At the HSE level, KMn4O8 in C2/m shows a max. atomic moment of 3.29 Bohr magnetons, a saturation magnetization of 0.31 T and an energy of the lowest non-ferromagnetic order relative to the ferromagnetic state of -11 meV per magnetic atom.
At the HSE level, Th2PaO6 in P-3m1 shows a max. atomic moment of 0.81 Bohr magnetons, a saturation magnetization of 0.09 T and an energy of the lowest non-ferromagnetic order relative to the ferromagnetic state of 16 meV per magnetic atom.
At the r2SCAN+rVV10 level, BaMn2P2 in I4/mmm shows a max. atomic moment of 3.67 Bohr magnetons, a saturation magnetization of 0.00 T and an energy of the lowest non-ferromagnetic order relative to the ferromagnetic state of -504.3 meV per magnetic atom. In the lab, BaMn2P2 (I4/mmm) shows an ordered moment of 4.2 μB (ThCr2Si2-type tetragonal, powder, for Mn, neutron diffraction).
According to r2SCAN+U, CsCr2F5 in Cmmm has a max. atomic moment of 3.06 Bohr magnetons, a saturation magnetization of 0.00 T and an energy of the lowest non-ferromagnetic order relative to the ferromagnetic state of -23.3 meV per magnetic atom.